[PET-OMAD-S (machine-learned potential)] Cu2NI in C2 (remark: without LO-TO splitting): highest zone-center phonon = 739 cm⁻¹
[MACE-MPA-0 (machine-learned potential)] tetragonal Zr₂CN in P4/mmm, -1.5% uniaxial deformation along [001] (remark: without LO-TO splitting): highest zone-center phonon = 452 cm⁻¹
[DFT (PBEsol)] rhombohedral Tl₃AsS₃ in R3m, under +2.25% shear between [0001] and [11-20] (remark: without LO-TO splitting): highest zone-center phonon = 343 cm⁻¹; vs experimental value: unstrained Tl3AsS3 (R3m): highest zone-centre phonon = 357 cm⁻¹ (powder, 77 K, infrared absorption)
[PET-MAD-S 1.6 (machine-learned potential)] monoclinic InScN₂ in C2/m, (001) plane strained biaxially by -0.75% (remark: without LO-TO splitting): highest zone-center phonon = 619 cm⁻¹
[PET-OMAD-S (machine-learned potential)] fluorite-type nickel disilicide, -2% uniaxial deformation along [001] (remark: without LO-TO splitting): highest zone-center phonon = 341 cm⁻¹
[PBE+U+D3(BJ)-ATM] rhombohedral HfSc₂BaO₆ in R32 (remark: without LO-TO splitting): highest zone-center phonon = 716 cm⁻¹
[Stillinger-Weber (force field)] trigonal Zn₂SeTe in P3m1, (0001) plane strained biaxially by +1% (remark: without LO-TO splitting): highest zone-center phonon = 310 cm⁻¹
[PET-OMat-S (machine-learned potential)] AgCo2Ni in P4mm (remark: without LO-TO splitting): highest zone-center phonon = 251 cm⁻¹